Simulation summary

* ordered Sr0.75Ca0.25RuP [I4mm]: DFT-PBEsol speed of sound (shear waves, polycrystal) 2.611 km/s, θD from the mean sound velocity 302.6 K
* Cs3RbAu2P2 [Pm]: DFT (r2SCAN) V/N 34 Å^3/atom
* ordered Cs0.5K0.5AsO2 [C2]: DFT (r2SCAN) hole eff. mass (directional harmonic avg.) 3.023 m₀
* baddeleyite-type NbNO [P21/c]: r2SCAN+D3(BJ)-ATM calculated E_gap 2.0 eV [lab value: NbNO (P21/c): band gap = 2.1 eV (film)]